## VSi2C3 (space group P3m1, no. 156)
DFT (r2SCAN) results
formation energy: -0.14 eV atom⁻¹

## ordered CoPSe0.25S0.75 (space group R3, no. 146)
DFT (r2SCAN) results
formation energy: -0.57 eV atom⁻¹

## FePt (space group P4/nmm)
RPA@PBEsol results
remark: doubtful: it includes the strain energy of another functional's geometry
formation energy: -0.20 eV atom⁻¹
measured: FePt (P4/mmm): formation enthalpy -46 kJ/mol (high-temperature direct synthesis calorimetry)

## AlYP2 (space group P3m1, no. 156)
DFT (LDA) results
remark: doubtful: it includes the strain energy of another functional's geometry
formation energy: -0.69 eV atom⁻¹

## Al2Ga2PN3 (space group Pmm2, no. 25)
DFT-PBEsol results
formation energy: -0.72 eV atom⁻¹

## InZnF6 (space group R-3, no. 148)
r2SCAN+D3(BJ) results
formation energy: -2.29 eV atom⁻¹

## ordered CuIn0.5Al0.5S2 (space group I-42m, no. 121)
r2SCAN+D3(BJ)-ATM results
formation energy: -0.85 eV atom⁻¹

## MgZn2S2Se (space group P3m1)
r2SCAN+D3(BJ) results
remark: doubtful: it includes the strain energy of another functional's geometry
formation energy: -1.18 eV atom⁻¹